Computed values

Compound & Space group & System & experimental value & Functional & Optical absorption threshold at 10 per micron [eV] & 589 nm reflectivity [%] & Real part of the complex refractive index at 589 nm & Absorption index k at 589 nm & Real part of the complex refractive index at 193 nm & Absorption index k at 193 nm \\
\hline
γ-Si3N4 & Fd-3m & +3% biaxial strain in the (111) plane, other dimensions held & unstrained Si3N4 (phase not stated): refractive index = 2.03 (at 589 nm) & HSE & 6.834 & 13.63 & 2.170 & 0.000 & 2.622 & 0.077 \\
BaSb3 & P2_1/c & - & - & r²SCAN & 1.152 & 46.96 & 3.816 & 2.363 & 0.916 & 1.893 \\
CaTiPb2O6 & F-43m & on the lattice of CaZrPb2O6 & - & HSE & 3.834 & 16.45 & 2.364 & 0.000 & 2.028 & 1.463 \\
Sn2CaS3 & P-3m1 & at a pressure of 4.5 GPa & - & HSE & 2.237 & 35.16 & 3.882 & 0.338 & 1.571 & 2.543 \\
wolframite-type magnesium molybdate & P2/c & - & MgMoO4 (C2/m): refractive index = 1.84 (powder, at 589 nm, greatest principal value, grain immersion in white light) & TPSS & 2.937 & 21.22 & 2.708 & 0.000 & 1.972 & 0.701 \\
InCd2NaS4 & Amm2 & - & - & HSE & 3.323 & 17.62 & 2.435 & 0.153 & 2.354 & 1.358 \\
K2BeF4 & I-42m & - & - & GGA-PBEsol & 7.789 & 2.447 & 1.371 & 0.000 & 1.488 & 0.000 \\
ordered MgS0.25Se0.5Te0.25 & C2 & - & - & r²SCAN & 4.320 & 14.87 & 2.255 & 0.000 & 2.265 & 1.648 \\
Cs2AuRhF6 & Fm-3m & - & - & DD-r²SCANH & 4.577 & 8.285 & 1.808 & 0.000 & 1.033 & 0.639 \\
potassium cyanide (KCN) & Cc & at a pressure of 0.5 GPa & KCN (Fm-3m) at ambient pressure: refractive index = 1.41 (single crystal, at 589 nm, 298 K) & HSE & 7.694 & 4.168 & 1.513 & 0.000 & 1.703 & 0.000 \\
ordered IrSbTe0.25S0.75 & R3 & constrained to the Ir4Bi4TeS3 lattice & - & revPBE0 & 2.807 & 35.88 & 3.988 & 0.000 & 2.210 & 2.835 \\
Al2Zn3S5Se & R3 & - & - & r²SCAN & 4.097 & 17.40 & 2.431 & 0.000 & 2.565 & 1.741 \\
KSrBi & P4/nmm & - & - & LAK & 1.815 & 33.22 & 3.526 & 0.797 & 0.823 & 1.306 \\
lanthanum(III) fluoride (LaF3) & P6_3/mmc & +1% strain applied along the [0001] axis & unstrained LaF3 (tysonite, P-3c1): refractive index = 1.6 (single crystal) & GW (G₀W₀@PBEsol) & 11.04 & 5.053 & 1.580 & 0.000 & 1.655 & 0.000 \\
Pb2BaO3 & C2/c & at a pressure of 2 GPa & - & HSE & 3.224 & 17.53 & 2.441 & 0.000 & 1.866 & 1.411 \\
FeScO3 & P4mm & - & - & r²SCAN+rVV10 & 2.600 & 19.81 & 2.604 & 0.023 & 2.038 & 1.563 \\
calcium zirconium trioxide (CaZrO3) & P4/mbm & - & CaZrO3 (orthorhombic perovskite, Pnma): refractive index = 2.06 (at 589 nm, greatest principal value) & N12-SX & 6.012 & 10.92 & 1.987 & 0.000 & 2.700 & 0.410 \\
ordered GeTe0.5S1.5 & C2 & +0.5% strain applied along the [010] axis & - & HSEsol & 3.101 & 21.09 & 2.699 & 0.000 & 2.027 & 1.857 \\
cubic perovskite lead(II) titanate & - & - & PbTiO3 (P4mm): refractive index = 2.668 (ceramic, at 633 nm, 300 K, ellipsometry) & GGA-PBEsol & 2.629 & 29.72 & 3.397 & 0.026 & 2.508 & 2.243 \\
IrCo3Ti4P4 & P-43m & constrained to the Ti4Co3IrAs4 lattice & - & RS-DDH & 2.164 & 50.57 & 5.910 & 0.287 & 1.949 & 2.368 \\
KCO2H & Cmcm & - & - & GGA-PBEsol & 5.574 & 5.560 & 1.617 & 0.000 & 1.475 & 0.681 \\
PoBiBr & P3m1 & +3% strain applied along the [11-20] axis & - & r²SCAN+D3(BJ) & 1.853 & 41.84 & 4.506 & 0.821 & 0.657 & 1.207 \\
V2SnO6 & C2/c & - & - & HSE & 1.165 & 30.06 & 2.927 & 1.148 & 2.050 & 1.290 \\
K3Mg2F7 & I4/mmm & - & - & GW (G₀W₀@HSE06) & 11.85 & 2.102 & 1.339 & 0.000 & 1.370 & 0.000 \\
potassium chromate(V) (K3CrO4) & I-42m & - & - & r²SCAN & 2.990 & 9.882 & 1.903 & 0.137 & 2.047 & 1.094 \\
ordered LaAl0.5In0.5O3 & R-3 & constrained to the La2ScAlO6 lattice & - & TASK & 6.061 & 10.72 & 1.974 & 0.000 & 2.619 & 0.508 \\
ordered Mg0.25Cd0.5Hg0.25S & I-42m & - & - & HSE & 3.685 & 17.22 & 2.418 & 0.004 & 2.493 & 1.104 \\
Zn3BeSe2Te2 & Pmm2 & - & - & AM05 & 2.513 & 27.93 & 3.234 & 0.155 & 1.676 & 2.493 \\
stillwellite-type lead borophosphate & - & (10-10)-plane biaxial strain: -1.2% & - & HSE & 6.471 & 8.474 & 1.821 & 0.000 & 2.419 & 0.105 \\
MgAsP & C222 & applied [001]–[010] shear of +2.25% & - & DSH & 2.745 & 29.62 & 3.388 & 0.057 & 1.912 & 2.420 \\
CaGe3Te4 & Pm & - & - & evGW0@r²SCAN & 1.139 & 51.49 & 4.251 & 2.736 & 1.084 & 1.997 \\
CaAsO3 & R-3 & - & - & Hartree-Fock & 10.13 & 8.123 & 1.797 & 0.000 & 1.922 & 0.000 \\